DFT results

HISS run on Au9Pd2Li (#164) finished: density of states within about 0.4 eV of the Fermi level = 0.241 states/eV per atom
DFT (PBEsol) run on L12 PtNi3 (Pm-3m), +1.5% biaxial strain in the (001) plane finished: density of states within about 0.2 eV of the Fermi level = 1.617 states/eV per atom, mean Fermi velocity = 2.567 10⁵ m/s, spin polarisation near the Fermi level = -63.95 %, largest spin moment on one atom = 0.733 μB, energy relative to the unstrained cell = 4.661 meV/atom, mean in-plane stress, positive in tension = 4.077 GPa
HSEsol+SOC run on Ni2HfLaGe2 (#164), lattice parameters set to LaTiNi2Ge2 values finished: theoretical band gap = 0.00 eV
HSE06+D3 run on copper(I) dicyanamide (#63), -1% biaxial strain parallel to (010) finished: theoretical band gap = 3.91 eV
WC run on Ti6NiAs2 (P-62m) finished: density of states within about 0.2 eV of the Fermi level = 0.839 states/eV per atom
r2SCAN meta-GGA run on MgCaPH (#166) (remark: without LO-TO splitting) finished: highest zone-center phonon = 1178 cm⁻¹
HISS run on AlFeCo2 (#225), -1% biaxial strain parallel to (001) finished: theoretical band gap = 0.00 eV
DFT-LDA run on Au4Hf (#87) finished: lowest optical phonon at the zone centre (negative if imaginary) = 93.67 cm⁻¹
r2SCAN meta-GGA run on GaRh2Ge (#225), lattice parameters set to Co2GaGe values finished: density of states within about 0.2 eV of the Fermi level = 0.781 states/eV per atom, mean Fermi velocity = 2.994 10⁵ m/s
DFT (PBEsol) run on Ta6PtSn (Pm-3) finished: theoretical band gap = 0.00 eV
r2SCAN+rVV10 run on Ni2MoTi3 (#123) finished: volume = 14.0 Å³ per atom
PET-OMat-S (machine-learned potential) run on Ca2Ge (Fm-3m), +1.5% biaxial strain in the (001) plane finished: energy relative to the unstrained cell = 3.464 meV/atom, mean in-plane stress, positive in tension = 1.167 GPa
DFT-LDA run on zinc-blende cadmium selenide, -1.5% strain applied along the [110] axis finished: volume = 27.4 Å³ per atom; vs lab value: unstrained CdSe (P63mc): volume 28.05 Å³/atom (diffraction)
DFT (PBEsol) run on MoSrF6 (#12), +0.75% biaxial strain parallel to (100) finished: volume = 14.5 Å³ per atom
PBEsol+DMFT run on VS (Cm), on the lattice of NbS finished: theoretical band gap = 0.00 eV
r2SCAN+rVV10 run on Sn7GeAs8Se8 (#3), at p = 1 GPa finished: theoretical smallest direct gap = 1.587 eV
HSE06 hybrid DFT run on SnIn2CaO6 (#146), at p = 9 GPa finished: change in volume = -5.016 %
SOGGA run on Pb5SnS2Se4 (#12) finished: formation energy = -0.50 eV per atom
HSE12 run on TaZrSi (#139) (remark: without LO-TO splitting) finished: highest zone-center phonon = 361 cm⁻¹
HSE06 hybrid DFT run on CsHHfF6 (#1) finished: elastic Debye temperature = 114.0 K
r2SCAN meta-GGA run on LaKCs2I6 (#225) finished: mean electronic relative permittivity = 2.968, long-wavelength refractive index (mean over directions) = 1.723, birefringence (extraordinary less ordinary index) = 0.000
r2SCAN meta-GGA run on tin telluride (#62), -3% biaxial strain parallel to (100) finished: theoretical band gap = 0.00 eV; vs lab value: unstrained SnTe (Fm-3m): band gap 0.3 eV (0 K)
HSE06 hybrid DFT run on D019 SnFe3 (#194), biaxially strained by +2.4% in the (0001) plane, cell otherwise fixed finished: density of states within about 0.2 eV of the Fermi level = 0.309 states/eV per atom, spin polarisation near the Fermi level = -22.23 %, largest spin moment on one atom = 3.121 μB, energy relative to the unstrained cell = 10.51 meV/atom, mean in-plane stress, positive in tension = 4.474 GPa; vs lab value: unstrained SnFe3 (D0_19, P63/mmc): ordered moment 2.27 μB (for Fe, 77 K)
r2SCAN meta-GGA run on Al3BN3Sb (#156) finished: density of states within about 0.2 eV of the Fermi level = 0.120 states/eV per atom
r2SCAN meta-GGA run on La2In3Sn (Cm) finished: density = 7.183 g/cm³, mean distance to the nearest neighbour = 3.088 Å, lattice constant a = 12.03 Å, lattice constant b = 4.742 Å, lattice constant c = 7.692 Å, β of the conventional cell = 128.7 °
PET-MAD-S 1.6 (machine-learned potential) run on wurtzite ZnSe (P63mc), +3% uniaxial strain along [1-100] finished: volume = 23.1 Å³ per atom; vs lab value: unstrained ZnSe (P63mc): volume 22.39 Å³/atom (diffraction)
HSE06 hybrid DFT run on TaGeP (P4/nmm) finished: formation energy = -0.54 eV per atom
HSE06 hybrid DFT run on Al2CdZnAs2O2 (#4) finished: volume = 17.7 Å³ per atom
r2SCAN meta-GGA run on Na5HBr3F (#8) finished: theoretical smallest direct gap = 4.887 eV
r2SCAN+D3(BJ)-ATM run on CuCs5Sb2 (#166) finished: theoretical band gap = 1.28 eV
HSE06 hybrid DFT run on Zn3MgNa2Rb2As4 (#42) finished: volume = 25.6 Å³ per atom
DFT-LDA run on InIrFeZr (#216), lattice parameters set to TiFeIrIn values finished: density of states within about 0.2 eV of the Fermi level = 0.212 states/eV per atom, mean Fermi velocity = 2.702 10⁵ m/s, largest spin moment on one atom = 0.000 μB